Calculations on SrZnO2 (strontium zinc oxide) (space group Cmcm, No. 63) with HSE yield a calculated minimum direct energy gap of 2.88 eV. In experiments on SrZnO2 (Pnma), the band gap is 3.95 eV (nanostructure, optical absorption edge).
Calculations on I2Pb3S3Sn (space group P3m1, No. 156) with HSE yield a calculated minimum direct energy gap of 1.17 eV.
With HSE, we obtain for Cs2HgPdI6 (cesium mercury palladium iodide) (space group I4/mmm, No. 139) a calculated minimum direct energy gap of 1.69 eV.
Calculations on Mn3SeS2 (space group Immm) with HSE yield a calculated minimum direct energy gap of 2.73 eV.
Calculations on CuZnPS4 (space group I-4) with HSE yield a calculated minimum direct energy gap of 3.27 eV and a crystallographic density Dx of 3.54 g/cc.
Calculations on SrPbO3 (strontium lead oxide) (space group R-3, No. 148) with HSE yield a calculated minimum direct energy gap of 3.09 eV, a crystallographic density Dx of 7.22 g/cc and a decomposition energy (negative if stable) of 12 meV atom⁻¹. Measurements on SrPbO3 (Pnma) find a band gap of 1.76 eV (optical). Measurements on SrPbO3 (orthorhombic distorted perovskite, Pnma) find a density of 7.79 g/cm³.
Calculations on MgSc2Te4 (space group Fd-3m) with HSE yield a calculated minimum direct energy gap of 1.16 eV.
With HSE, we obtain for Bi2ClLuO4 (space group P4/mmm, No. 123) a calculated minimum direct energy gap of 2.72 eV.
Calculations on K3SbSe3S (space group Cc) with HSE yield a calculated minimum direct energy gap of 2.53 eV.
With HSE, we obtain for BrIZn (space group P3m1, No. 156) a calculated minimum direct energy gap of 0.90 eV.
Calculations on LuAuS2 (lutetium gold sulfide) (space group R-3m, No. 166) with HSE yield a calculated minimum direct energy gap of 3.53 eV.
With HSE, we obtain for BrCl4Cs (space group P-1, No. 2) a calculated minimum direct energy gap of 3.74 eV.
With HSE, we obtain for TlAlTeO6 (space group P312) a calculated minimum direct energy gap of 3.02 eV and a crystallographic density Dx of 7.28 g/cc.
Calculations on CsO4PZn (space group Pnma, No. 62) with HSE yield a calculated minimum direct energy gap of 5.98 eV.
With HSE, we obtain for BaCu2Se2 (space group Pnma) a calculated minimum direct energy gap of 1.69 eV. Experiment gives it an optical gap of 1.8 eV (roughly, at room temperature, by optical transmission and diffuse reflectance, on a polycrystal).
With HSE, we obtain for Na2SiO3 (space group Cc) a calculated minimum direct energy gap of 5.93 eV.
Calculations on LiScO2 (lithium scandium oxide) (space group I41/amd, No. 141) with HSE yield a calculated minimum direct energy gap of 5.75 eV.
Calculations on H2IKS (space group Pmma, No. 51) with HSE yield a calculated minimum direct energy gap of 4.96 eV.
Calculations on alpha-NaAlO2 (space group R-3m) with HSE yield a calculated minimum direct energy gap of 6.95 eV.
Calculations on Ca2GeS4 (space group Pnma, No. 62) with HSE yield a calculated minimum direct energy gap of 3.74 eV.
Calculations on LaSBr (space group P21/c) with HSE yield a calculated minimum direct energy gap of 3.75 eV.
Calculations on BrS3 (space group P-1, No. 2) with HSE yield a calculated minimum direct energy gap of 2.81 eV.
With HSE, we obtain for B2MgO4 (space group P21, No. 4) a calculated minimum direct energy gap of 7.97 eV.
Calculations on KY2CuS4 (potassium yttrium copper sulfide) (space group Cmcm, No. 63) with HSE yield a calculated minimum direct energy gap of 2.14 eV, a crystallographic density Dx of 3.71 g/cc and a decomposition energy (negative if stable) of -15 meV atom⁻¹.
With HSE, we obtain for CCaCsF4LuN2 (space group Pnma, No. 62) a calculated minimum direct energy gap of 5.30 eV.
Calculations on B2O6Sr3 (space group R-3c, No. 167) with HSE yield a calculated minimum direct energy gap of 6.32 eV.
Calculations on RaSrAs2 (space group P-6m2) with HSE yield a calculated minimum direct energy gap of 1.04 eV.
With HSE, we obtain for BeHCO (space group P3m1, No. 156) a calculated minimum direct energy gap of 4.55 eV.
With r2SCAN+rVV10, we obtain for CsSnSb (cesium tin antimonide) (space group Pnma, No. 62) a calculated minimum direct energy gap of 1.11 eV.
With HSE, we obtain for BiNbO4 (bismuth niobium oxide) (space group C2/c, No. 15) a calculated minimum direct energy gap of 3.86 eV, a calculated band gap in the presence of spin-orbit coupling of 3.47 eV, a crystallographic density Dx of 7.75 g/cc and a decomposition energy (negative if stable) of 29 meV atom⁻¹. Experiment gives BiNbO4 (phase not stated) a band gap of 3.5 eV and a density of 7.297 g/cm³ (from XRD lattice parameters). Experiment gives BiNbO4 (P-1) an optical gap of 3.36 eV (at an unstated temperature, by diffuse reflectance, on a polycrystal).
Calculations on PdZr2S4 (palladium zirconium sulfide) (space group Pm, No. 6) with HSE yield a calculated minimum direct energy gap of 1.41 eV.
Calculations on S4Se2Sn3 (space group P-3m1, No. 164) with HSE yield a calculated minimum direct energy gap of 1.39 eV.